Simulation summary

We ran SevenNet-0 (machine-learned potential) on ordered Cd0.8Hg0.2O(001) (I4/m) (7.1 Å film) and found that its surface energy is 0.49 J/m². We ran rSCAN on LaSeTeTl(11-20) (R3m) (6.7 Å film) and found that its ionization energy is 4.47 eV. We ran DFT-PBEsol on a neutral O vacancy (next to 4 Li and 2 Np) in Li4NpO5 (I4/m) (30-atom cell, from the pure elements) (remark: doubtful) and found that its formation energy is 5.21 eV. We ran DFT-r2SCAN on Ir3MgZr2(110) (P4/mmm) (9.3 Å film) and found that its density of states within about 0.2 eV of the Fermi level is 0.321 states/eV per atom. When Fe_{Mn} in MnMoV2 (P4/mmm) (1 in 8) is calculated with SOGGA, the density of states within about 0.4 eV of the Fermi level is 0.644 states/eV per atom. We ran DFT-r2SCAN on Ca2HfO6Pb(010) (P2_1/c) (11.6 Å film) and found that its ionization energy is 6.45 eV. We ran rev-vdW-DF2 on V_{Ti}^{0} in ordered Zr0.5Ti1.5C (P-3m1) (36-atom cell, from the pure elements) (remark: doubtful: it includes the strain energy of another functional's geometry) and found that its formation energy is 4.37 eV. When Lu_{Ti} (11-fold site) in SnTi2 (P6_3/mmc) (1 in 24) is calculated with DFT-r2SCAN, the substitution energy is 0.50 eV. Experimentally, GeTe (R3m) has an electron affinity of 4.2 eV (2e+20 carriers per cm³, from Al-Al2O3-GeTe junction, tunnelling). When an atomically thin sheet of germanium telluride (P2_12_12_1) (2 layers) is calculated with HLE17, the electron affinity is 4.89 eV. When an atomically thin sheet of nickel diselenide (P-3m1) (1 layer) is calculated with DFT (LDA), the cleavage energy is 0.65 J/m². Measurements on bulk SnS (orthorhombic layered, Pnma) find a smallest direct gap of 1.33 eV (single crystal, 300 K, spectroscopic ellipsometry). We ran DFT-PBEsol on tin monosulfide(010) (P2_12_12_1) (14.8 Å film) and found that its calculated smallest direct gap is 0.751 eV. When Pd_{Sc}^{0} (site 1 of 2) in NbPd12Sc3 (P4/mmm) (32-atom cell, from the pure elements) is calculated with DFT-r2SCAN, the formation energy is 3.62 eV.